In experiments on BaZnO2 (P3121), the volume is 16.84 Å³/atom (diffraction). Calculations on trigonal barium zinc oxide [P3121] with r²SCAN yield a cell volume per atom of 16.8 A^3/atom.

Calculations on monoclinic PbYTaO6 [P21/c] with r²SCAN yield a cell volume per atom of 12.9 A^3/atom.